Simulation summary

Within PBE+D3, orthorhombic SnGe3O8 (space group #65) (under uniaxial strain of +1.2% in the [010] direction) is found to have a calculated smallest direct gap of 1.166 eV.
Experiment gives unstrained NiSb (P63/mmc) a volume of 17.22 Å³/atom (diffraction). Within PET-MAD-S 1.6 (machine-learned potential), breithauptite (NiSb) (-1% equibiaxial strain in (0001)) is found to have a volume of 16.9 Å³/atom.
Within GGA-PBE, orthorhombic HfZr3N4 (space group #65) (-0.8% equibiaxial strain in (010)) is found to have a density of states within about 0.2 eV of the Fermi level of 0.336 states/eV per atom, an energy relative to the unstrained cell of 3.122 meV/atom and a mean in-plane stress, positive in tension of -5.179 GPa.
Experimentally, unstrained ZnO (hexagonal) has a band gap of 3.3 eV (298 K, direct, approximate). rock-salt ZnO (space group Fm-3m) (+1% uniaxial strain along [110]) was studied in PBE0@PBE, where its calculated band gap equals 3.37 eV.
trigonal SnMoS3Te (space group #156) was studied in GGA-PBEsol, where its density of states within about 0.2 eV of the Fermi level equals 0.412 states/eV per atom.
rock-salt TiN (space group Fm-3m) (+1.6% uniaxial strain along [001]) was studied in PET-MAD-S 1.6 (machine-learned potential), where its energy relative to the unstrained cell equals 3.498 meV/atom and its uniaxial stress, positive in tension equals 7.344 GPa.
monoclinic Al6Se7 (space group #11) was studied in GGA-PBE, where its shortest distance from Se to its first shell of neighbours equals 2.483 Å and its longest distance from Se to its first shell of neighbours equals 2.744 Å.
Within PBE+D3(BJ), trigonal LaGaAlSb3 (space group #156) (remark: doubtful: it includes the strain energy of another functional's geometry) is found to have a formation energy of -0.17 eV/atom.